At the DFT (PBEsol) level, AgAu2Zn (space group P4/mmm) (at p = 16 GPa) (remark: without LO-TO splitting) shows a highest phonon wavenumber at q = 0 (without LO–TO splitting) of 220 cm^-1.
According to BLYP, CN2TiW2 (space group Amm2) has an electronic DOS in a window of about ±0.2 eV centered on the Fermi energy of 0.077 states/eV per atom.
At the HSE06 hybrid DFT level, ordered CdPbS0.5Te1.5 (space group P3m1) shows a computed energy band gap of 1.8 eV.
At the r2SCAN+D3(BJ) level, silver cyanide (space group P6mm) shows a hole conductivity effective mass (directional harmonic mean) of 1.262 m0.
At the DD-PBE0 level, AuBr3Rb4 (space group Cmmm) shows a computed energy band gap of 5.2 eV.
At the r2SCAN meta-GGA level, Al2Be2N3P3Si2 (space group P1) shows an electron effective mass of 0.46 m0.
According to M06-SX, GaRuSr2 (space group R3m) (under biaxial strain of +1.5% in the (0001) plane) has an electronic DOS in a window of about ±0.2 eV centered on the Fermi energy of 0.694 states/eV per atom.
At the DFT (PBEsol) level, LiSe2Y (space group R3m) shows a hole conductivity effective mass (directional harmonic mean) of 0.437 m0.
According to sX-LDA, BaBrClH (space group Pm) (under biaxial strain of +0.5% in the (001) plane) has a computed smallest valence-to-conduction band gap at the same k-point of 5.694 eV.
According to r2SCAN meta-GGA, BaSb (space group P-6m2) has a wavenumber of the lowest-lying optical phonon at the Brillouin zone centre (negative if imaginary) of 79.44 cm^-1.
According to HISS, YZnPO (space group R-3m) (+2.25% shear strain between [1-100] and [11-20]) has a wavenumber of the lowest-lying optical phonon at the Brillouin zone centre (negative if imaginary) of 93.19 cm^-1.
According to rVV10, Cd2Cl4I2Mn (space group C2/m) (remark: doubtful) has a hole conductivity effective mass (directional harmonic mean) of 1.213 m0.
At the HSE06 hybrid DFT level, Ta2W2Ti (space group I4mm) shows a compression modulus of 208 GPa.
At the DFT (PBEsol) level, NaLiZrSe3 (space group C2/m) (+1.6% biaxial strain in the (001) plane) shows a wavenumber of the lowest-lying optical phonon at the Brillouin zone centre (negative if imaginary) of 56.53 cm^-1.
At the DFT-LDA level, ordered Hf0.5Zr0.5O2 (space group Cmmm) (at p = 3 GPa) shows a volume per atom of 12 Å³ per atom.
At the r2SCAN+D3(BJ) level, ordered LuBr0.5Cl0.5I2 (space group Pm) (remark: doubtful) shows a hole conductivity effective mass (directional harmonic mean) of 0.610 m0.
At the r2SCAN meta-GGA level, In6O12W (space group R-3) (-1.2% uniaxial strain parallel to [0001]) shows a lattice parameter a of 9.556 Å, a c lattice constant of 8.843 Å, a crystallographic density Dx of 7.584 g cm⁻³, a mean nearest-neighbour (NN) spacing of 2.022 Å, a shortest bond length from In to its first coordination sphere of 2.078 Å and a distance from indium to the furthest atom in its first coordination sphere of 2.296 Å. In experiments on unstrained In6O12W (R-3), a = 9.472, c = 8.939 Å (diffraction).
According to MACE-MPA-0 (machine-learned potential), titanium orthosilicate (space group I4_1md) has a compression modulus of 244 GPa.
According to HSE06 hybrid DFT, NiY2Zn (space group P4/mmm) has an electronic DOS in a window of about ±0.2 eV centered on the Fermi energy of 0.454 states/eV per atom.
At the r2SCAN+D3(BJ)-ATM level, Bi2O7Si2 (space group C2/m) (at p = 6 GPa) shows a volume per atom of 13 Å³ per atom.
At the r2SCAN+D3(BJ) level, In2Ge2O7 (space group P21/c) shows a volume per atom of 13 Å³ per atom. Experimentally, In2Ge2O7 (C2/m) has a volume of 12.54 Å³/atom (diffraction).
According to SevenNet-0 (machine-learned potential), Ir7Ta (space group Fm-3m) has a VRH shear modulus G of 62.93 GPa, a Young's modulus (Voigt–Reuss–Hill average) of 177.3 GPa, a stiffness matrix element C11 of 381.1 GPa, a stiffness matrix element C12 of 295.8 GPa, a stiffness matrix element C44 of 81.65 GPa and a Poisson's ratio from the Hill-averaged bulk and shear moduli of 0.409.
At the DFT (PBEsol) level, Sc2AgIn (space group Fm-3m) shows a volume per atom of 21 Å³ per atom.
According to HSE06 hybrid DFT, Ga2InP3 (space group Cc) has a computed energy band gap of 2.2 eV.
At the mBEEF level, Bi2GeIn2 (space group C2/m) (remark: doubtful) shows an electronic DOS in a window of about ±0.2 eV centered on the Fermi energy of 0.351 states/eV per atom.
According to r2SCAN meta-GGA, calcite calcium carbonate (at p = 4 GPa) has a volume per atom of 12 Å³ per atom. In experiments on CaCO3 (R-3c) at ambient pressure, the volume is 12.24 Å³/atom (diffraction).
At the r2SCAN meta-GGA level, wurtzite cadmium selenide (space group P6_3mc) (at p = 8 GPa) shows a lattice parameter a of 4.169 Å, a c lattice constant of 6.835 Å, a crystallographic density Dx of 6.179 g cm⁻³, a mean nearest-neighbour (NN) spacing of 2.556 Å, a shortest bond length from Cd to its first coordination sphere of 2.556 Å and a distance from cadmium to the furthest atom in its first coordination sphere of 2.557 Å. When CdSe (hexagonal, P63mc) at ambient pressure is measured, the density is 5684 kg/m³ (single crystal, 298 K). When CdSe (wurtzite, P63mc) at ambient pressure is measured, a = 4.3, c = 7.01 Å (300 K).
According to HSE12, dihafnium sulfide (space group P6_3/mmc) has a volume per atom of 19 Å³ per atom.
According to r2SCAN meta-GGA, CoGaSn (space group F-43m) has a stiffness matrix element C44 of 44.27 GPa, a Poisson's ratio from the Hill-averaged bulk and shear moduli of 0.334, a longitudinal sound velocity vl (polycrystalline) of 4.717 km s⁻¹, a speed of sound (shear waves, polycrystal) of 2.356 km s⁻¹ and a θD^el of 306.5 K.
At the HSE06 hybrid DFT level, Sr3BAsO3 (space group P63/mmc) shows a computed energy band gap of 2.8 eV.
At the HSE06 hybrid DFT level, Hf2TaInC (space group P4/mmm) (remark: without LO-TO splitting) shows a highest phonon wavenumber at q = 0 (without LO–TO splitting) of 687 cm^-1.
According to vdW-DF2, Ni2O6SbSc (space group R3) (under biaxial strain of -0.5% in the (11-20) plane) (remark: not the ground state) has a highest spin magnetic moment among all atomic sites of 1.582 μ_B. As measured, unstrained Ni2O6SbSc (trigonal corundum-related Ni3TeO6 type, R3) has an ordered moment of 1.87 μB (for Ni, 1.7 K, neutron powder diffraction).